Computed values

Formula & Space group & System & Method & Remark & Result & observed \\
\hline
InGaAlP$_3$ & Imm2 & (010)-oriented surface, 5.9 Å thick & GGA-PBEsol & - & average distance from each atom to its closest neighbor 2.389 Å; slab thickness between the outermost nuclei 4.501 Å; shortest interatomic distance 2.340 Å & - \\
Sn & Ia$\bar{3}$ & (110)-oriented surface, slab thickness 5.6 Å, H-passivated & GGA-PBEsol & - & conduction band minimum below the vacuum level 3.8 eV & - \\
ScIn$_2$AlO$_6$ & Cm & - & MACE-MPA-0 (machine-learned potential) & - & maximum phonon frequency at Γ (simulation cell) 672.5 cm-1 & - \\
W & Im$\bar{3}$m & - & GGA-PBE & - & mean atomic volume 16 A^3/atom & volume 15.85 Å³/atom (diffraction) \\
Pt$_2$GeSi & Pmc2$_1$ & (010)-oriented surface, 6.1 Å thick & GGA-PBE & - & electron work function 4.7 eV & - \\
MgSiN$_2$ & P3m1 & (11$\bar{2}$0)-oriented surface, 6.2 Å thick & GGA-PBE & - & computed lowest direct bandgap 1.932 eV & MgSiN2 (Pna21): smallest direct gap 6.35 eV (film, optical transmittance) \\
PtSn$_4$ & C2/c & - & r²SCAN & - & a-axis lattice constant 6.461 Å; cell parameter along the b axis 11.46 Å; length of lattice vector c 6.458 Å & - \\
Cd3Br4Cl2 & P-1 & sheet, 1 layer & PBEsol+D3 & - & VBM depth below vacuum 7.4 eV & - \\
NbPdSi & Pnma & (001)-oriented surface, 7.5 Å thick & GGA-PBE & - & average distance from each atom to its closest neighbor 2.532 Å; slab thickness between the outermost nuclei 5.889 Å; shortest interatomic distance 2.445 Å & - \\
BaSrZr$_2$O$_6$ & Pmn2$_1$ & - & PBEsol0 & doubtful: it includes the strain energy of another functional's geometry & ΔE$_{mix}$ vs. Pnma SrZrO$_3$ and Pnma BaZrO$_3$ 11.04 meV per atom & - \\
CoPd & - & film, in (001) orientation,, t$_{film}$ ≈ 9 Å, surface ∥ parent {311}_cubic, outermost Pd → Pt & GGA-PBEsol & - & average distance from each atom to its closest neighbor 2.490 Å; vertical height h between the lowest and highest atoms 7.162 Å; nearest-neighbor distance between a substituted site and the rest of the film 2.512 Å & - \\
SnPbGe2Se2S2 & P1 & - & SevenNet-0 (machine-learned potential) & - & E$_f$ -0.4 eV per atom & - \\
AuS & - & film, in (10$\bar{1}$0) orientation,, thickness of about 10 Å, with substitution of the outermost S by Te & GGA-PBEsol & - & electronic density of states near the Fermi level (within about 0.2 eV) 0.873 states/eV per atom & - \\
SnSiO$_4$ & Cmmm & - & GGA-PBE & - & direction-averaged hole mass m$_h$ (harmonic mean) 1.410 m_0 & - \\
SnSi$_3$Ge$_4$ & Amm2 & - & GGA-PBE & - & mean atomic volume 19 A^3/atom & - \\
Ba$_4$Zr$_2$SnPbO$_{12}$ & I4/mmm & - & GGA-PBEsol & - & mean atomic volume 15 A^3/atom & - \\
GeBiSbTe4 & - & neutral Ge-on-Te antisite (next to 3 Bi and 3 Sb) in a sheet, 28-atom cell & RPBE & doubtful & electron work function 4.6 eV & - \\
MoSeTe & P$\bar{3}$m1 & - & PBE+D3(BJ) & - & a-axis lattice constant 3.386 Å; length of lattice vector c 13.23 Å; density 7.645 g/cm3; average distance from each atom to its closest neighbor 2.596 Å; avg. interlayer spacing 6.617 Å & - \\
ZrGe & Pnma & (100) surface, 14.2 Å film & AM05 & - & computed bandgap energy 0.0 eV & bulk ZrGe (Pnma): band gap 0 eV (metallic, no gap) \\
CuS & - & two-dimensional crystal & GGA-PBE & doubtful: the average over energy may be far from the value at the Fermi level itself, and can even change the other way & electronic density of states near the Fermi level (within about 0.4 eV) 0.398 states/eV per atom & - \\
GaAl$_7$N$_6$P$_2$ & P1 & neutral vacant N site (site 5 of 6), 32-atom supercell & vdW-DF-C09 & doubtful & cell spin magnetic moment 0.399 μ_B; largest atomic spin magnetic moment 0.094 μ_B & - \\
LiAg$_2$ & P$\bar{3}$m1 & - & PET-OMAD-S (machine-learned potential) & - & lowest Γ-point phonon frequency excluding acoustic modes (imaginary reported as negative) 59.04 cm-1 & - \\
WMo & Cmmm & (010) surface, 8.9 Å film & r2SCAN+SOC & - & electron work function 4.8 eV & - \\
MnVO$_4$ & Cmcm & - & MACE-MPA-0 (machine-learned potential) & doubtful: it relaxed to a cell whose proportions differ from the given one's by over 8% & mean atomic volume 13 A^3/atom & - \\
Na$_3$I$_2$Br & P$\bar{6}$m2 & - & GGA-PBEsol & - & E$_f$ -1.5 eV per atom & - \\
Ni2Cu3 & C2/m & (001) surface, 5.3 Å film & PW91 & - & electron work function 4.4 eV & - \\
InGaP2 & Cm & Hf substituting for In (site 1 of 2), 11.1% Hf & GGA-PBEsol & - & a-axis lattice constant 6.925 Å; cell parameter along the b axis 12.05 Å; length of lattice vector c 6.897 Å; mean distance between the dopant and its 4 nearest neighbours 2.495 Å; relative change in volume per atom 0.407 % & - \\
bismite (Bi$_2$O$_3$) & - & (010)-oriented surface, 8.1 Å thick & GGA-PBEsol & - & conduction band minimum below the vacuum level 2.7 eV & - \\
Zr$_3$Si$_2$GeN$_8$ & C2 & - & GGA-PBE & - & average distance between Ge and its 4 nearest neighbours 1.945 Å; average distance between Si and its 4 nearest neighbours 1.760 Å & - \\
orthorhombic Co$_2$P & - & (010)-oriented surface, 3.5 Å thick & GGA-PBEsol & - & surface energy σ 2.5 J/m2 & - \\
spinel MgAl$_2$Se$_4$ & - & - & GGA-PBEsol & - & average high-frequency dielectric constant 7.001; static refractive index n(0) averaged over directions 2.646; signed birefringence (n$_ε$ − n$_ω$) 0.000 & - \\
BN & Fmm2 & two-dimensional crystal, 1-layer & optB88-vdW & - & conduction band minimum below the vacuum level 1.4 eV & BN (cubic, F-43m): electron affinity -0.3 eV \\